{"formula": "Ti6In2O", "sg": "C2/m", "xc": "r2SCAN, from the optical spectrum", "plasma energy of the free electrons [eV]": 1.73}
{"formula": "LaCoSiN", "sg": "P4/nmm", "xc": "r2SCAN, from the optical spectrum", "plasma energy of the free electrons [eV]": 3.35}
{"formula": "Sr3Ni4In4", "sg": "I-43m", "xc": "r2SCAN, from the optical spectrum", "plasma energy of the free electrons [eV]": 2.65}
{"formula": "BaSr8Ca4", "sg": "I4/m", "case": "wavelength: 633, thickness: 10", "xc": "PBEsol, from the optical spectrum", "plasma energy of the free electrons [eV]": 2.10}
{"formula": "Sr6RhPt", "sg": "P-31c", "case": "wavelength: 633, thickness: 10", "xc": "r2SCAN, from the optical spectrum", "plasma energy of the free electrons [eV]": 2.00}
{"formula": "MnPd2", "sg": "Pnma", "xc": "r2SCAN, from the optical spectrum", "plasma energy of the free electrons [eV]": 3.79}
{"formula": "RbNi4As3", "sg": "P4/mmm", "case": "wavelength: 633, thickness: 10", "xc": "PBEsol, from the optical spectrum", "plasma energy of the free electrons [eV]": 3.96}
{"formula": "Ni (nickel)", "xc": "r2SCAN, from the optical spectrum", "plasma energy of the free electrons [eV]": 7.80, "experiment": "plasma energy 4.88 eV (Drude fit by eye to infrared optical constants)"}